Calculated properties

compound & space group & system & method & remark & result & measured \\
\hline
TiP-type zirconium monoarsenide & - & neutral arsenic monovacancy (site 2 of 2), in the arsenic-rich limit, using a cell of 32 atoms & DFT-PBE & - & formation energy E_f 3.65 eV & - \\
Co3Ni2Si10 & P-1 & manganese-for-nickel substitution, 1 out of 4 & DFT-PBE & doubtful: it includes the strain energy of another functional's geometry & substitution energy 1.19 eV & - \\
K2NiO2 & I4/mmm & neutral Cu interstitial, under -1% of biaxial strain in the (001) plane, 25-atom cell & DFT-PBEsol & - & total spin magnetic moment of the cell 8.999 μ_B; highest spin moment of any atom 1.193 μ_B & - \\
ordered K1.5Na0.5Se & P-4m2 & - & DFT-PBE & - & arithmetic mean of the Voigt and Reuss shear moduli 6.86 GPa; E_Hill 18.21 GPa; maximum zone-centre phonon frequency ω_max of the modelled cell 164.3 1/cm; mixing energy relative to K2Se and Na2Se in the Fm-3m structure 31.32 meV/atom & - \\
merenskyite (palladium ditelluride) & - & - & DFT-PBE & - & density of electronic states g(E) within roughly 0.2 eV on either side of the Fermi level 0.495 states/eV per atom; average electron speed at the Fermi level 6.318 10⁵ m/s & - \\
ordered In0.25Ga0.75Se0.5S0.5 & P3m1 & phosphorus-for-selenium substitution (site 1 of 2), 1 out of 8 & vdW-DF & doubtful: the moment doesn't fit the electron count, so bands are partly filled on this k-mesh & total spin magnetic moment of the cell 0.554 μ_B; highest spin moment of any atom 0.109 μ_B & - \\
YInSi2O7 & C2 & - & SCAN & - & mh* (harmonic average over directions) 2.455 m_e & - \\
ordered Sb2Se1.5Te1.5 & C2/m & - & r2SCAN+D3(BJ) & - & unit-cell parameter a 20.16 angstrom; cell parameter along the b axis 4.153 angstrom; c 7.191 angstrom; crystallographic density Dx 6.143 g/cm³; average nearest-neighbour interatomic distance 2.886 angstrom; β (conventional cell) 96.37 ° & - \\
ordered Ba0.5Sr0.5Cl2 & P4/mmm & - & DFT-PBEsol & - & volume 29.5 Å³ per atom & - \\
SrPbHfTiO6 & I-4 & - & DFT-PBE & - & volume 13.2 Å³ per atom & - \\
face-centered cubic palladium(111) & - & 17.9 Å slab & DFT-PBE & - & density of electronic states g(E) within roughly 0.2 eV on either side of the Fermi level 2.278 states/eV per atom & - \\
ordered Co2Hf0.5Zr0.5Si2 & C2/m & - & PET-OMat-S (machine-learned potential) & - & volume 13.5 Å³ per atom & - \\
VAu4 & I4/m & (110) surface, 9.2 Å film & rSCAN & - & WF 4.96 eV & - \\
InGa3AlN5 & Cm & neutral Ga vacancy (site 3 of 3), 30-atom cell, from the pure elements & DFT-PBE & - & formation energy E_f 6.91 eV & - \\
Sc2TiSiO7 & Cm & neutral oxygen monovacancy (site 3 of 5), periodic cell with 33 atoms & DFT-PBE & - & average nearest-neighbor outward relaxation at the defect site -0.295 angstrom; maximum host-atom displacement 0.320 angstrom & - \\
Mg2ZnCd3O6 & Cm & - & SevenNet-l3i5 (machine-learned potential) & - & polycrystalline transverse sound velocity 2.404 km/s; Debye temperature from elastic constants 330.8 K & - \\
cubic caesium lead chloride & - & - & DFT-r2SCAN & - & unit-cell parameter a 5.668 angstrom; crystallographic density Dx 4.070 g/cm³; average nearest-neighbour interatomic distance 3.069 angstrom; average bond length from Cl to its 2 closest atoms 2.834 angstrom & a = 5.599 Å (cubic perovskite, above 47 C), density = 4.168 g/cm³ (cubic perovskite, 323 K, X-ray density) \\
rhombohedral lanthanum aluminium oxide & R-3c & - & DFT-PBEsol & - & formation enthalpy -3.40 eV/atom & formation enthalpy = -1801.6 kJ/mol (perovskite, 298 K) \\
Y2Re4SiGeC2 & Amm2 & - & DFT-r2SCAN & - & crystallographic density Dx 11.00 g/cm³; average nearest-neighbour interatomic distance 2.207 angstrom; unit-cell parameter a 7.349 angstrom; cell parameter along the b axis 3.963 angstrom; c 10.86 angstrom; average bond length from Si to its 6 closest atoms 2.476 angstrom & - \\
MnP-type PdSi & Pnma & - & DFT-PBE & - & density of electronic states g(E) within roughly 0.4 eV on either side of the Fermi level 0.287 states/eV per atom & - \\
Fe (elemental iron) & Fm-3m & - & DFT-r2SCAN & doubtful & volume 10.1 Å³ per atom & volume = 11.58 Å³/atom (diffraction) \\
TiSnSiO6 & P1 & - & DFT-PBE & - & average electron effective mass 1.13 m_e & - \\
orthorhombic molybdenum digermanide(001) & - & 4.3 Å slab & DFT-PBEsol & - & WF 4.12 eV & - \\
ordered Sr0.5Ca0.5TiO3 & Fm-3m & - & LAK & - & formation enthalpy -3.48 eV/atom & - \\